Calculated properties

Compound & Space group & Case & Method & Remark & Calculated VBM–CBM gap [eV] & experiment \\
\hline
InScO3 & R3c, rhombohedral & - & PBEsol0 & - & 5.06 & - \\
Ca2ZrPbO6 & Fm-3m, cubic & - & HSE06@PBE & - & 4.57 & - \\
La4FeCo3Si4 & I-42m, tetragonal & - & DFT (PBEsol) & - & 0.00 & - \\
ordered Sr0.75Ca0.25Se & Cmmm, orthorhombic & - & r2SCANh & - & 3.21 & - \\
ordered MgSn0.75Si0.25As2 & P3m1, trigonal & - & HSE06 hybrid DFT & - & 0.00 & - \\
ZnGeN2 & P21/c, monoclinic & +1% uniaxial strain along [100] & HSE06@PBE & - & 2.75 & unstrained ZnGeN2 (Pna21): band gap = 3.42 eV (powder) \\
willemite-II Si3N4 & I-43d, cubic & +2.25% shear strain between [001] and [110] & DFT (PBE) & - & 3.91 & unstrained Si3N4 (amorphous): band gap = 5.0 eV (298 K) \\
Mn3FeAs4 & Pm, monoclinic & on the lattice of Mn3FeP4 & DFT (PBE) & - & 0.00 & - \\
Rb2FBr & P4/mbm, tetragonal & -1% uniaxial strain along [100] & WC & - & 3.94 & - \\
AlTaO4 & P-4m2, tetragonal & - & r2SCAN meta-GGA & - & 3.44 & - \\
TaWMo2Se8 & Pmm2 & - & r2SCAN+D3(BJ) & - & 0.00 & - \\
ordered Na0.5Li0.5NbO3 & R3, rhombohedral & +2.4% biaxial strain in the (0001) plane & HSE06@PBE & - & 4.96 & - \\
AlB5Sb6 & Amm2, orthorhombic & - & HSE06 hybrid DFT & doubtful: the step to a band edge, which was taken from another method's bands, may not hold here & 0.00 & - \\
Mg2PbBiBr3 & P4/mmm, tetragonal & - & rSCAN & - & 0.00 & - \\
Re2Ag & Cmmm, orthorhombic & - & DFT (PBE) & - & 0.00 & - \\
TiS2 & - & nanosheet & HSE06 hybrid DFT & - & 0.78 & - \\
SnO & Cmce & - & HSE06 hybrid DFT & - & 2.12 & SnO (P4/nmm): band gap = 0.7 eV \\
AgCu3O2 & Cmce, orthorhombic & +2% uniaxial strain along [100], other dimensions held & PBEsol0 & - & 2.58 & - \\
TiAlN2 & P-4m2, tetragonal & - & DFT (PBE) & - & 0.00 & - \\
wurtzite InP & - & - & WC & - & 0.40 & InP (P63mc): band gap = 1.42 eV (nanostructure, 300 K, photoluminescence) \\
GeSi3 & P-4m2 & - & GW (G₀W₀@LDA) & - & 0.90 & - \\
cubic perovskite CsCdF3 & Pm-3m, cubic & +2% uniaxial strain along [110] & GW (G₀W₀@PBE) & - & 6.03 & - \\
GaBP2 & P3m1 & +1.6% biaxial strain in the (0001) plane & GW (G₀W₀@LDA) & - & 1.26 & - \\
Cu2CoSnSe4 & Fmm2 & -1.5% uniaxial strain along [001] & DFT-LDA & - & 0.00 & - \\